Calculated properties

Within r2SCAN+rVV10, Li<sub>5</sub>ZnSnSb (P-6m2) is found to have a mean atomic volume of 19.3 Å3/atom.
CsTlPb<sub>2</sub>F<sub>6</sub> (R3) was studied in r2SCAN+rVV10, where its mean atomic volume equals 20.4 Å3/atom.
Ba(IO<sub>3</sub>)<sub>2</sub> (barium iodate) (P-3) was studied in r2SCAN+rVV10, where its mean atomic volume equals 17.7 Å3/atom.
Within r2SCAN+U, RbVF<sub>4</sub> (P4/mbm) is found to have a mean atomic volume of 15.4 Å3/atom.
MoO2Cl2 (Fmm2) was studied in PBE, where its mean atomic volume equals 24.4 Å3/atom.
Within r2SCAN, CrB-type ZrAl is found to have a mean atomic volume of 19.6 Å3/atom.
Experimentally, SrFe2O4 (P21/c) has a volume of 14.32 Å³/atom (diffraction). SrFe2O4 (Cmc21) was studied in r2SCAN, where its mean atomic volume equals 14.1 Å3/atom.
CeAl<sub>2</sub>Si<sub>2</sub> (P-3m1) was studied in r2SCAN, where its mean atomic volume equals 21.2 Å3/atom.
Pr<sub>6</sub>Fe<sub>13</sub>Ge (I4/mcm) was studied in r2SCAN, where its mean atomic volume equals 19.2 Å3/atom.
Within HSEsol, Rb<sub>2</sub>InH<sub>3</sub> (P-3m1) is found to have a mean atomic volume of 23.6 Å3/atom.
Within r2SCAN, Cs<sub>2</sub>K<sub>3</sub>NaP<sub>2</sub> (P-6m2) is found to have a mean atomic volume of 36.7 Å3/atom.
Within r2SCAN, Li<sub>4</sub>AgCl<sub>5</sub> (I-4) is found to have a mean atomic volume of 21.5 Å3/atom.